Calculations on YGaTe3 (space group Cmc21) with rVV10 yield a bulk modulus B of 27 GPa. With r2SCAN, we obtain for V2CSn (space group R-3m) a lattice parameter a of 3.110 angstrom, a cell length c of 19.65 angstrom, a crystal density of 7.037 g/cm3 and an avg. NN distance rNN of 2.259 angstrom. Calculations on HfTiMoNi (space group F-43m) with HSE06 yield an elastic tensor component C44 of 68.59 GPa, a Voigt-Reuss-Hill Poisson ratio ν_VRH of 0.298, an isotropic aggregate VP of 5.226 km/s, a vt (polycrystal) of 2.803 km/s and an elastic Debye temperature θD of 372.7 K. Calculations on Ni3AuSn2 (space group P-3m1) with PBEsol yield an in-plane ρ0 × λ (⊥ c) of 9.490 10⁻¹⁶ Ω m², a ρλ product along [001] of 13.53 10⁻¹⁶ Ω m², a Voigt-Reuss-Hill Poisson ratio ν_VRH of 0.385, an isotropic aggregate VP of 4.266 km/s, a vt (polycrystal) of 1.844 km/s and an elastic Debye temperature θD of 253.8 K. Calculations on Ba2SiO4 (space group Fddd) with PBEsol yield a lowest zone-center optical phonon frequency (negative if imaginary) of 35.38 cm-1, a one-third of the trace of the high-frequency dielectric tensor of 3.387 and a n∞ (orientational average) of 1.840. In the lab, Ba2SiO4 (Pnma) shows a refractive index of 1.81 (at 589 nm, least principal value, immersion). Calculations on GeSi7 (space group Cm) (-2.4% biaxial strain in the (001) plane) with PBEsol+SOC yield an average volume per atom of 19.7 Å³ per atom. Calculations on LaAuSn (space group P63/mmc) with MACE-MPA-0 (machine-learned potential) yield an average volume per atom of 26.9 Å³ per atom. With optB88-vdW, we obtain for Ba2RuH6 (space group Fm-3m) an electron effective mass m* of 1.09 m₀. With r2SCAN+rVV10, we obtain for ordered CaSe0.8Te0.2 (space group I4/m) a mh* (harmonic average over directions) of 0.412 m₀. Calculations on CaAuAgIn (space group F-43m) with PBEsol yield a N(E) within ~0.2 eV of EF of 0.402 states/eV per atom, a mean carrier speed at the Fermi energy of 8.746 10⁵ m/s, an isotropic shear modulus μ (Hill approximation) of 20.96 GPa, a Hill-averaged Young's modulus of 57.33 GPa, an elastic tensor component C11 of 87.55 GPa and an elastic tensor component C12 of 64.53 GPa. With PET-MAD-S 1.6 (machine-learned potential), we obtain for M'-YTaO4 (space group P2/c) (+3% shear strain between [010] and [100]) (remark: without LO-TO splitting) a highest phonon wavenumber at q = 0 (without LO–TO splitting) of 801 cm-1. As measured, unstrained YTaO4 (M' (modified monoclinic), P2/c) has a highest zone-centre phonon of 818 cm⁻¹ (powder, Raman-active modes only, Raman spectroscopy). Calculations on BaNaN (space group I4mm) with r2SCAN yield a mh* (harmonic average over directions) of 0.621 m₀. Calculations on Sr8IrRu3 (space group Pm-3m) with PBEsol yield a vt (polycrystal) of 1.702 km/s and an elastic Debye temperature θD of 182.2 K. With r2SCAN, we obtain for Fe2Ga2Ge (space group P-3m1) (remark: not the ground state) a lowest zone-center optical phonon frequency (negative if imaginary) of 77.38 cm-1. Calculations on ordered BaSe0.5Te0.5 (space group P4/mmm) with LDA+SOC yield a calculated band-gap energy of 1.38 eV. With LDA, we obtain for NbCu2 (space group Immm) (lattice parameters set to NbNi2 values) a calculated band-gap energy of 0.00 eV.